Calculated properties

compound & symmetry & case & expt. & functional & result \\
\hline
B3 zinc oxide & - & - & ZnO (P63mc): volume = 11.80 Å³/atom (diffraction) & PET-OMAD-S+D3(BJ) (machine-learned potential) & average volume per atom 12 Å^3/atom \\
cobalt aluminide & P-6m2 & (11-20) face, 6.8 Å thick & - & MACE-MPA-0 (machine-learned potential) & surface energy γ 1.9 J m⁻² \\
HfNbTi$_2$O$_8$ & P1 & neutral native Ti interstitial (Ti$_{i}$), 36 atoms per supercell, pure elements as reference & - & MACE-MPA-0 (machine-learned potential) & formation energy E$_f$ 0.7 eV \\
tantalum pentoxide & Cmmm & (010) face, 19.7 Å thick & - & PBEsol & E$_{vac}$ − E$_{VBM}$ 5.7 eV \\